DFT results

According to HSE03, Al₂MoTa₃C₂ (space group P3m1, #156) has a calculated bandgap of 0.0 eV.
At the HSE06+D3(BJ) level, TeO2 (space group Aea2) (remark: without LO-TO splitting) shows a highest optical phonon frequency at Γ of 664 cm^-1. In experiments on TeO2 (alpha-TeO2 tetragonal, P41212), the highest zone-centre phonon is 784 cm⁻¹ (single crystal, polarized Raman).
According to r²SCAN, CaSrSbI (space group R3m, #160) has a volume per atom of 38 Å^3/atom.
At the HSE level, Al₉Mo₂Ti (space group Fmmm, #69) shows a formation energy per atom of -0.4 eV atom⁻¹.
According to r²SCAN, ordered In₀.₇₅Al₀.₂₅As₀.₅Sb₀.₅ (space group P3m1, #156) (+1% [0001] uniaxial strain) has a wavenumber of the lowest-lying optical phonon at the Brillouin zone centre (negative if imaginary) of 29.58 cm^-1.
According to PBEsol+DMFT, PdTa₂ (space group P4/nmm, #129) (shear strain of +2.25% between the [001] and [100] directions) has a largest screened d-shell local moment in the paramagnetic phase of 0.009 μ_B, a largest unscreened (instantaneous) d-shell local moment of 0.805 μ_B and a m*/m_band of 1.005.
At the PET-OMAD-S (machine-learned potential) level, gallium vanadate (GaVO₄) (space group I4̄, #82) shows a second-order elastic constant C44 of 12.02 GPa and a ν_VRH of 0.056.
At the sX-LDA level, SnHfSi2O8 (space group Cmmm) shows a calculated Eg^dir of 4.550 eV.
According to HSE, molybdenum triboride (MoB₃) (space group R3̄m, #166) has a N(E) within ~0.2 eV of EF of 0.093 states/eV per atom.
According to PBEsol0, Sn₃Zr₂S₄Se₆ (space group P3m1, #156) has a calculated bandgap of 1.6 eV.
At the DFT-LDA level, YScO4 (space group Cm) shows an average high-frequency dielectric constant of 4.605 and a polarization-averaged long-wavelength refractive index of 2.146.
According to GGA-PBEsol, SnMoS₃Se (space group C2/m, #12) (lattice fixed to that of ZrSnS₃Se) has a N(E) within ~0.4 eV of EF of 0.557 states/eV per atom.